How well do first-principles methods describe In(IO3)2(OH)·H2O (P-1)?

Volume: calculated: r²SCAN+rVV10 12.46 Å³/atom | measured: 13.04 Å³/atom (293 K, diffraction)